First-principles data

Si2CGe in P3m1, +1% biaxial strain in the (10-10) plane by GFN1-xTB (tight binding) => volume 16.8 Å³/atom
PbF4 in I4/mmm, at 8 GPa by vdW-DF-cx => volume 12.9 Å³/atom; vs measured: PbF4 (I4/mmm) at ambient pressure: volume = 14.48 Å³/atom (diffraction)
H2TaNbO6 in R3 by PBE+D3(BJ) => volume 10.4 Å³/atom
Ta3NbTi2C6 in C2, at 5 GPa by GGA-PBE => volume 10.7 Å³/atom
MgZnO2 in P3m1, +1.5% biaxial strain in the (0001) plane by PET-OMat-S+D3(BJ) (machine-learned potential) => volume 12.1 Å³/atom
BaSrO2 in R-3m, (11-20) plane strained biaxially by -2.4% by PET-OMat-S (machine-learned potential) => volume 19.2 Å³/atom
Sc5Al3N8 in R-3m by r²SCAN => volume 10.3 Å³/atom
TaMoS4 in P-3m1 by optB88-vdW => volume 18.9 Å³/atom